Calculated properties

- monoclinic Ba2YAg5S6 (C2/m, #12): HSE06 calculated band gap 2.2 eV
- cubic Mg2C (Fm-3m, #225): HSE06 calculated band gap 1.4 eV
- tetragonal BeSO4 (I-4, #82): r2SCAN+rVV10 calculated band gap 7.9 eV
- CaAl2O4-II: HSEsol calculated band gap 6.2 eV
- monoclinic Zr2SeS5 (Pm, #6): DD-r2SCANH with spin-orbit coupling calculated band gap 1.9 eV
- Zn2WO4 (Imm2): HSE06 calculated band gap 1.7 eV
- orthorhombic Ca2BiO2(AsO4) (Cmc21, #36): HSE06 calculated band gap 4.5 eV
- rhombohedral CaGdO2 (R-3m, #166): HSE06 calculated band gap 0.0 eV
- tetragonal Zn2GeSe4 (I-42m, #121): r2SCAN calculated band gap 2.0 eV
- 4H-SnS2: optB86b-vdW calculated band gap 1.1 eV [experiment: band gap = 2.22 eV (4-layer polytype, optical absorption)]
- ZrSiO4 (I41/amd): DD-r2SCANH with spin-orbit coupling calculated band gap 7.7 eV [experiment: band gap = 6.5 eV (body-centred tetragonal, approximate)]
- rhombohedral Ac4GeSe3 (R-3m, #166): r2SCAN calculated band gap 0.0 eV
- monoclinic Sr3Ge2As4 (P21/c, #14): r2SCAN+rVV10 calculated band gap 1.1 eV
- monoclinic Zn3Sb2O8 (P21/c, #14): HSE06 calculated band gap 3.2 eV
- monoclinic Li5NbO5 (C2/m, #12): HSE06 calculated band gap 5.5 eV
- Ti3SiO8 (I-42m): DD-r2SCANH calculated band gap 4.2 eV
- orthorhombic La2SnO5 (Pnma, #62): HSE06 calculated band gap 4.5 eV
- monoclinic NbSbO5 (C2/c, #15): r2SCAN calculated band gap 2.7 eV
- monoclinic Sc2GeTe4 (C2/m, #12): HSE06 calculated band gap 1.4 eV
- orthorhombic TeO2 (P212121, #19): HSE06 calculated band gap 4.1 eV [experiment: TeO2 (amorphous): optical gap = 3.79 eV (UV optical absorption)]
- 8H hexagonal perovskite Ba2CrTaO6: r2SCAN calculated band gap 2.2 eV
- half-Heusler LiZnAs: HSE06 calculated band gap 1.6 eV [experiment: band gap = 1.5 eV (direct)]
- monoclinic MgZr4O9 (C2/m, #12): HSE06 calculated band gap 5.3 eV
- CaCdZn2Se4 (I-42m): HSE06 calculated band gap 2.4 eV
- monoclinic Ba8In8O19 (Cm, #8): r2SCANh calculated band gap 2.5 eV
- triclinic Sr5Mo2N7 (P-1, #2): TASK calculated band gap 1.7 eV
- orthorhombic CuRhSnS4 (Imma, #74): r2SCAN calculated band gap 0.8 eV
- orthorhombic Ca7Tl2AlO2 (Amm2, #38): vdW-DF-cx calculated band gap 0.0 eV
- orthorhombic Sr5Ag2O8 (Immm, #71): HSE06 calculated band gap 3.0 eV
- trigonal Mg2In2S5 (P-3m1, #164): r2SCAN+rVV10 calculated band gap 1.6 eV
- tetragonal SrMn2P2 (I4/mmm, #139): HSE06 calculated band gap 1.1 eV
- tetragonal NaLa5Te8 (I-4, #82): HSE06 calculated band gap 1.8 eV